- zirconium germanate (ZrGeO$_4$) (P4/nbm): SevenNet-0 (machine-learned potential) bulk modulus B$_0$ 223 GPa [lab value: ZrGeO4 (I41/a): bulk modulus 238 GPa (high-pressure angle-dispersive powder X-ray diffraction)]
- Al$_3$As$_2$Sb (P3m1): r²SCAN computed minimum vertical band gap 1.177 eV
- B2 SiRu: AM05+SOC density of electronic states g(E) within roughly 0.2 eV on either side of the Fermi level 0.113 states/eV per atom
- GaInAs2 (P3m1): LDA theoretical density 5.629 g cm⁻³, average nearest-neighbor distance 2.490 Å, lattice constant a 4.098 Å, lattice constant c 13.57 Å, mean As-site bond distance (CN = 4) 2.522 Å
- Li$_2$TiWO$_6$ (R3), -2.4% strain applied along the [0001] axis: HSE computed minimum vertical band gap 4.212 eV
- Ta$_2$NbMoCo$_8$ (P3m1), +0.8% (0001) biaxial strain: GGA-PBE volume 12.7 A^3/atom
- SnSi$_5$C$_4$Ge$_2$ (P3m1): PET-OMat-S (machine-learned potential) elastic modulus C$_{44}$ 46.21 GPa
- Pb$_2$CrMoO$_8$ (I$\bar{4}$m2), at the lattice parameters of Ca$_2$CrMoO$_8$: r²SCAN (remark: doubtful) electron effective mass m* 0.80 m_e
- MnFeP2O6, sheet: HSE magnetization M 0.90 Bohr magnetons per atom
- Pt2CuAl (P4/mmm), +1.5% uniaxial strain along [110]: LDA volume 13.4 A^3/atom
- Pb2TiTaO6 (P4/mmm): SevenNet-0 (machine-learned potential) volume 13.2 A^3/atom
- MgBa$_2$TeO$_6$ (Fm$\bar{3}$m): LDA (VWN) computed minimum vertical band gap 2.055 eV